First-principles data

Formula	Space group	System	Method	Result	observed
monoclinic YSb3Se6	P21/m	selenium monovacancy (V_Se)	the study of a defect in HSE06 (in r2SCAN+rVV10's lattice)	distance of the deepest anion-vacancy transition level from the closest band edge in HSE06 0.50 eV; depth of the defect donor level from the conduction band edge (HSE06 hybrid functional) 0.50 eV	-
NZP (sodium zirconium phosphate)	-	non-spin-polarized	HSE06 hybrid DFT	ΔHf -2.87 eV/atom	-
MgIn2GeN4	I-42m	-	G₀W₀@r2SCAN (with r2SCAN's spin-orbit coupling added)	computed min. direct gap (G0W0, incl. SOC) 2.09 eV; smallest vertical gap minus band gap by single-shot GW including spin-orbit effects 0.00 eV	-
orthorhombic Ti4BN2	Cmcm	-	r2SCAN meta-GGA	elastic shear modulus 146 GPa; Young's modulus 362 GPa	-
LaC2BrO6	C2/c	-	r2SCAN+rVV10	cell volume per atom 14.4 Å^3/atom	-
LaB2O4F	Pbca	-	HSE06 hybrid DFT	computed minimum vertical gap between the valence and conduction bands 7.65 eV; computed band gap including spin-orbit coupling 7.65 eV	-
(101)-oriented triclinic K2LiTa6O12(PO4)3 surface	P1	-	r2SCAN meta-GGA	E_surf 0.90 J/m^2	-
(010)-oriented orthorhombic In2WO6 surface	P212121	-	r2SCAN meta-GGA	E_surf 1.17 J/m^2	-
Sr2Zn3	Cmcm	-	r2SCAN meta-GGA	ΔHf -0.23 eV/atom	-
tetragonal CuInSnSe4	I-4	-	r2SCAN+rVV10	ΔHf -0.48 eV/atom	-
triclinic La2Mn6Rh7SbO24	P-1	-	HSE06 hybrid DFT	density 7.09 g/cm³; ΔE vs. competing phases 65 meV/atom	-
Sc3AgN	C2/c	-	r2SCAN meta-GGA	computed band gap 0.00 eV	-
NbMn2Ni9	P4/mmm	(113) surface	r2SCAN meta-GGA	work function Φ 4.71 eV	-
(210)-oriented tetragonal LaPt2Zn9 surface	I41/amd	-	r2SCAN meta-GGA	E_surf 1.18 J/m^2	-
ScRh2Sn2	P4/nmm	-	r2SCAN meta-GGA	computed band gap 0.00 eV	-
tetragonal Sr2ZnN2	I4/mmm	-	HSE06 hybrid DFT	computed minimum vertical gap between the valence and conduction bands 1.67 eV; computed band gap including spin-orbit coupling 1.64 eV	-
orthorhombic Y3MnB7	Cmcm	-	r2SCAN meta-GGA	elastic shear modulus 150 GPa; Young's modulus 345 GPa	-
rhombohedral GdBiO3	R-3	-	HSE06 hybrid DFT	computed minimum vertical gap between the valence and conduction bands 4.12 eV; density 8.55 g/cm³; ΔE vs. competing phases 89 meV/atom	GdBiO3 (fluorite-type cubic, Fm-3m): band gap = 2.25 eV (powder, UV-Vis diffuse reflectance)
monoclinic Ni7Cu3	C2/m	-	DFT (PBEsol)	cell volume per atom 10.6 Å^3/atom	-
elpasolite-type (NH4)2NaInF6	-	-	r2SCAN meta-GGA	bulk modulus K 51 GPa	-
Sc2Nb3Si3	Amm2	(010) surface	r2SCAN meta-GGA	E_surf 2.01 J/m^2	-
orthorhombic CCl2F2 (dichlorodifluoromethane)	Fdd2	-	r2SCAN+rVV10	cell volume per atom 18.8 Å^3/atom	-
(40-1)-oriented monoclinic NbW4 surface	C2/m	-	the study of adsorption in HSE06+D4 (starting from r2SCAN's structures)	CO adsorption energy (HSE06+D4) -2.83 eV	-
(101)-oriented orthorhombic Ta3Nb2B6 surface	Cmmm	-	r2SCAN meta-GGA	E_surf 3.08 J/m^2	-